Compound & Space group & System & Functional & Result & experiment \\
\hline
GaZn$_2$AuLa & Imm2 & - & DFT-PBEsol & V/N 19.6 Å³/atom & - \\
spinel Ni$_2$GeO$_4$ & - & biaxial ε$_∥$ = +2%, (001) plane & optB86b-vdW & calculated band gap E$_g$ 0.65 eV & - \\
Ru$_3$ZrSc$_2$Si$_3$ & Amm2 & - & DFT-r2SCAN & room-temperature resistivity 55.2 uOhm cm & - \\
wurtzite LiCl & - & - & OFR2 & V/N 19.7 Å³/atom & LiCl (Fm-3m): volume = 17.00 Å³/atom (diffraction) \\